the indium telluride InTe in C2/m (lattice parameters set to InSe values) was studied in DD-r²SCANH+SOC, where its theoretical VBM–CBM gap equals 1.04 eV. As measured, unstrained InTe (I4/mcm) has a band gap of 0.22 eV (polycrystal, optical absorption).

Within r²SCAN+rVV10, intermetallic Y3Ir2CuAl3 in P-62m (lattice parameters set to Y3Ni2CuAl3 values) is found to have a theoretical VBM–CBM gap of 0.00 eV.

Within DFT-PBEsol, KCaCO3F in P-6m2 is found to have a theoretical minimum vertical band gap of 4.389 eV.

La2AuAg3 in Pmm2 (at 3 GPa) was studied in DFT (r2SCAN), where its distance from La to its farthest first-shell neighbor equals 3.578 Å and its ΔV/V equals -4.642 %.

the barium calcium molybdenum nitride BaCaMo2N2 in P-4m2 was studied in HISS, where its theoretical VBM–CBM gap equals 0.00 eV.

Within DFT-PBEsol, Lu3SeP2 in Immm is found to have a bulk modulus K of 96 GPa.

Within DFT (r2SCAN), CdZn2O3 in P3m1 is found to have a V/N of 13.2 Å³ per atom.

Within PET-OMat-S (machine-learned potential), HfAuCuZn in F-43m is found to have a ΔHf of -0.32 eV per atom.

HfMnAu4 in C2/m (+1.5% shear strain between [010] and [100]) was studied in DFT-PBEsol (remark: without LO-TO splitting), where its ω_max(Γ) equals 192 cm⁻¹.

K6Au2Se3S in R3 was studied in DFT-PBEsol, where its bulk modulus K equals 19 GPa.

the barium lutetium oxide Ba3Lu2O7 in I4/mmm (under 12 GPa pressure) was studied in DFT-PBEsol, where its min. optical phonon freq. at Γ (imag. as negative) equals 60.73 cm⁻¹.

Within hybrid DFT (HSE06), Al4NAs3 in Amm2 (remark: doubtful: the average over energy may be far from the value at the Fermi level itself, and can even change the other way) is found to have a density of states within about 0.2 eV of the Fermi energy of 0.036 states/eV per atom.

AlB4P3As2 in R3m (under 1.5 GPa pressure) was studied in hybrid DFT (HSE06), where its theoretical minimum vertical band gap equals 2.511 eV.

Within hybrid DFT (HSE06), intermetallic Mg2AuRh in Fm-3m is found to have a density of states within about 0.2 eV of the Fermi energy of 0.413 states/eV per atom and an average Fermi velocity of 7.025 10⁵ m/s.

Within DFT-PBEsol, the strontium cadmium copper oxide SrCdCu4O6 in Pmm2 (+3.6% biaxial strain parallel to (001), zero out-of-plane strain) (remark: without LO-TO splitting) is found to have an ω_max(Γ) of 587 cm⁻¹.

La2CuAgPt4Zn4 in P2/m was studied in vdW-DF3-opt1, where its density of states within about 0.4 eV of the Fermi energy equals 0.435 states/eV per atom and its energy relative to the composition-weighted average of LaAgPt2Zn2 and LaCuPt2Zn2 in their Cccm forms equals 0.339 meV/atom.